DFT results

Within LDA, strontium titanate (No. 38) (under uniaxial strain of +3% in the [001] direction) is found to have a mean atomic volume of 12 Å3/atom. In experiments on unstrained SrTiO3 (Pm-3m), the volume is 11.85 Å³/atom (diffraction).

Co4Pd3Ni intermetallic (No. 38) (-2% (001) biaxial strain) was studied in PBEsol, where its mean atomic volume equals 12 Å3/atom.

Within LDA, InTaS2Se2 (No. 6) (-0.5% (100) biaxial strain) is found to have a mean atomic volume of 22 Å3/atom.

Within PBE, KNbF3 (potassium niobium fluoride) (No. 221) (at a pressure of 12 GPa) is found to have a mean atomic volume of 14 Å3/atom.

Within LDA, BSi2N (No. 25) is found to have a mean atomic volume of 11 Å3/atom.

Within PBEsol, CrRe intermetallic (No. 221) (at a pressure of 16 GPa) is found to have a mean atomic volume of 12 Å3/atom.

Within PBE, SnGeSi (No. 44) (+0.8% (100) biaxial strain) is found to have a mean atomic volume of 27 Å3/atom.

Within r2SCAN, LaBi3O8 (Cm) (+1.5% biaxial strain in the (100) plane) is found to have a mean atomic volume of 15 Å3/atom.